At the DFT-r2SCAN level, cobalt silicide (CoSi2) [I4/mcm, no. 140] (at 3 GPa) (remark: without LO-TO splitting) shows a highest optical phonon frequency at Γ of 451 cm^-1.
At the DFT-r2SCAN level, lead hafnium oxide (PbHfO3) [Ima2, no. 46] shows a mean high-frequency relative permittivity of 5.195 and a long-wavelength index of refraction (isotropic average) of 2.279.
According to DFT-HSE06, zinc telluride (ZnTe) [P6_422, no. 181] (+2.25% uniaxial strain along [0001]) has a computed smallest valence-to-conduction band gap at the same k-point of 1.445 eV, a ΔE vs. the undeformed cell of 2.904 meV per atom and a σ_uniaxial (tensile > 0) of 1.599 GPa. In experiments on unstrained ZnTe (F-43m), the band gap is 2.39 eV (2 K).
According to MACE-MPA-0 (machine-learned potential), CoPt3Ni4 intermetallic [P4/mmm, no. 123] has a formation energy per atom of -0.06 eV atom⁻¹.
According to MS2, hexagonal ZnS (+2.25% shear strain between [1-100] and [0001]) has a computed VBM–CBM gap of 2.47 eV. When unstrained ZnS (2H, P63mc) is measured, the band gap is 3.91 eV (2 K, gap at Gamma).
According to DFT-r2SCAN, zircon-type LuVO4 (at 6 GPa) has an average volume per atom of 12.3 A^3/atom. As measured, LuVO4 (I41/amd) at ambient pressure has a volume of 12.80 Å³/atom (298 K, diffraction).
According to DFT-HSE06, Mo2TiTe6 [R-3] (on the lattice of Hf2TiTe6) has a max. atomic spin moment ms of 2.266 μ_B.
According to DFT-PBEsol, titanium tungsten molybdenum silicide (TiWMo2Si8) [P4/mmm, no. 123] has a lowest ω_opt(Γ) (< 0 if imaginary) of 110.7 cm^-1, an e-ph resistivity at room temperature (I ∥ ab) of 14.77 μΩ cm, a phonon-limited resistivity along the c axis at room temperature of 130.6 μΩ cm, a dimensionless electron–phonon coupling λel-ph of 0.265 and an electron mean free path at room temperature of 17.46 nm.
At the PBEsol+SOC level, cobalt silver indium selenide (CoAgInSe3) [Cm, no. 8] (remark: not the ground state) shows a mean density of states in a window of roughly ±0.2 eV centred on EF of 0.329 states/eV per atom, a max. atomic spin moment ms of 2.201 μ_B and a largest orbital moment magnitude on any atom of 0.183 μ_B.
At the DFT-PBEsol level, PdAlTe4 [C2/m] (-2.4% biaxial strain in the (001) plane, other dimensions held) shows a mean density of states in a window of roughly ±0.2 eV centred on EF of 0.451 states/eV per atom, a ΔE vs. the undeformed cell of 13.92 meV per atom and an average in-plane stress (tensile positive) of -4.113 GPa.
At the ωB97X level, BN [F-43m] (+2% uniaxial strain along [001]) shows a computed smallest valence-to-conduction band gap at the same k-point of 15.66 eV. Experimentally, BN (hexagonal (layered), P63/mmc) has a smallest direct gap of 6.42 eV (film, 300 K, photocurrent excitation spectroscopy).
At the Stillinger-Weber (force field) level, Cd5ZnS2Te4 [P3m1] shows an average volume per atom of 29.8 A^3/atom.